Computed values

Q: What does vdW-DF-C09 give for theophrastite (H2NiO2) (+1.5% biaxial strain in the (0001) plane, other dimensions held)?
A: The maximum spin magnetic moment on a single atom is 1.585 μB, the total energy per atom referenced to zero strain is 2.885 meV atom⁻¹ and the mean in-plane stress σ_∥ (positive = tensile) is 4.074 GPa.
Measurements on unstrained H2NiO2 (beta, brucite type, P-3m1) find an ordered moment of 2 μB (powder, for Ni, neutron diffraction).

Q: What does MACE-MPA-0 (machine-learned potential) give for cubic ordered AlAs0.75P0.25 (space group No. 215)?
A: The bulk elastic modulus is 89 GPa.

Task: estimate the PW91 result for HfZr2O6 (space group C2) (-3% uniaxial strain along [001]).
Answer: m_e* 0.65 m₀

Q: What does PET-OMAD-S (machine-learned potential) give for a sheet of Ga2SeS (remark: without LO-TO splitting)?
A: The maximum zone-center phonon frequency (no LO-TO splitting) is 332 1/cm.

Q: What does MACE-MPA-0 (machine-learned potential) give for hexagonal Mo1 Ni1 P2 (space group No. 194) (+2.4% uniaxial strain along [0001])?
A: The total energy per atom referenced to zero strain is 5.413 meV atom⁻¹ and the uniaxial stress (+ tensile, − compressive) is 5.279 GPa.

Q: What does optB88-vdW give for Zr2NS (space group P4/mmm)?
A: The cell volume per atom is 15.2 Å3/atom.

Task: estimate the rev-vdW-DF2 result for monoclinic ordered Ta0.75Nb0.25N (space group No. 5) (+1.12% shear strain between [010] and [100]).
Answer: m_h* (harmonic average over directions) 0.178 m₀

Q: What does DFT (PBE) give for rhombohedral Al3 As3 Ga2 P2 (space group No. 160) (on the lattice of In2Al3P2As3)?
A: The mean nearest-neighbour distance is 2.500 Å and the mean distance d_avg of the 4 nearest atoms from the Ga site is 2.521 Å.